strontium zirconium oxide Sr₃Zr₂O₇ (Ccce)
functional: r2SCAN+rVV10
magnetic moment: 0.00 μ_B/atom

Ni2V4O9 (P-1)
functional: r2SCAN+U
modulus of rigidity (G): 91 GPa
elastic modulus: 237 GPa

face-centered cubic Tb
functional: r2SCAN
average volume per atom: 31.9 Å³ per atom
experimental value: Tb (P63/mmc): volume 32.13 Å³/atom (diffraction)

CrP2O7 (P21), (011) surface
functional: r2SCAN+U+rVV10
remark: may be polar
surface energy γ: 0.84 J m⁻²

Pd3Se4 (Cmcm)
functional: r2SCAN
D_calc: 6.06 g/cc
formation energy with respect to competing phases: 56 meV per atom
cohesive energy of the solid: 3.51 eV per atom

iridium silicide Ir₃Si₂ (P-3m1)
functional: PBEsol
D_calc: 15.00 g/cc
formation energy with respect to competing phases: -49 meV per atom
electronic density of states at the Fermi level N(E_F): 0.20 per eV per atom
experimental value: Ir3Si2 (hexagonal, P63/mmc): density 15.22 g/cm³

ordered MgSe₀.₇₅S₀.₂₅ (R3m)
functional: r2SCAN+U, scaled to measurement
Mn²⁺ luminescence energy from r2SCAN+U: 2.38 eV

BS₂ (P2₁/c)
functional: r2SCAN+rVV10
magnetic moment: 0.00 μ_B/atom

yttrium nickel boride YNiB₄ (I4/mmm)
functional: r2SCAN+rVV10
modulus of rigidity (G): 150 GPa
elastic modulus: 360 GPa

AgHgS (C2/m)
functional: DD-RSH-CAM with spin-orbit coupling
calculated band gap: 2.27 eV

copper protactinium fluoride CuPaF₆ (R-3)
functional: r2SCAN+rVV10
magnetic moment: 0.00 μ_B/atom

bismuth gallium aluminum oxide BiGa₃₂Al₁₅O₇₂ (P3)
functional: HSE06
calculated E_gap with SO coupling: 3.47 eV

barium cadmium nickel fluoride Ba₈CdNi₇F₃₂ (P1)
functional: r2SCAN+U
bulk modulus: 62 GPa

Sr2MnGaO5 (Ima2)
functional: r2SCAN
modulus of rigidity (G): 63 GPa
elastic modulus: 161 GPa

Ti₈CN₄ (P-4m2)
functional: r2SCAN
magnetic moment: 0.00 μ_B/atom

ordered CdTe₀.₂₅Se₀.₅S₀.₂₅ (110) surface (I-42m), against: CdTe
functional: band alignment in G0W0 (on r2SCAN's bands)
E_vac − E_VBM at the G0W0 level: 6.71 eV
depth of the G0W0 quasiparticle conduction band edge below the vacuum level: 4.94 eV
electron injection barrier from CdTe (G0W0): -0.45 eV
one-shot GW hole barrier ΔE_v from CdTe: 0.42 eV
lower of the electron and hole barriers from CdTe (G0W0): -0.45 eV

hexagonal GaN, silver in an interstitial position
functional: a hydrogen-like model (on r2SCAN's band mass)
remark: a hydrogen-like estimate
donor energy level below the bottom of the conduction band: 0.03 eV

yttrium iron silicide YFeSi₂ (P2₁/m)
functional: r2SCAN
bulk modulus: 103 GPa

lanthanum aluminum germanide LaAlGe (I4₁md)
functional: r2SCAN
bulk modulus: 76 GPa

Hf3B4 (Immm), rich: B
functional: PBEsol
surface energy of the most stable facet and termination in the B-rich limit: 2.07 J m⁻²

scandium sulfide Sc₄S (R-3m)
functional: r2SCAN+rVV10
bulk modulus: 67 GPa

Hf-Ta-Mn compound Hf₂TaMn₃ (P-3m1)
functional: r2SCAN
largest atom-resolved magnetic moment: 0.89 μB
magnetisation μ_0M: 0.18 T
spin polarization ratio at the Fermi energy (absolute value): 74 %
lowest energy among non-FM spin configurations, referenced to FM: 10 meV per magnetic atom

silver magnesium gallium selenide AgMg₂GaSe₄ (Pmn2₁)
functional: HSE06
average volume per atom: 25.8 Å³ per atom

barium iron niobium oxide Ba₃FeNb₂O₉ (P-3m1)
functional: r2SCAN
largest atom-resolved magnetic moment: 3.57 μB
lowest energy among non-FM spin configurations, referenced to FM: 4 meV per magnetic atom